- Ca₂OF₂ (Cmmm), pressure: 3 GPa: DFT-LDA theoretical smallest direct gap 3.259 eV
- hcp Ag: DFT (r2SCAN) volume 17.3 Å³ per atom [experimental value: volume = 17.81 Å³/atom (diffraction)]